Calculated properties

With PET-OMat-S (machine-learned potential), we obtain for the calcium carbide CaC₂ (P4₂/mnm, no. 136) a volume of 17 Å³ per atom. In the lab, CaC2 (P-1) shows a volume of 16.32 Å³/atom (diffraction).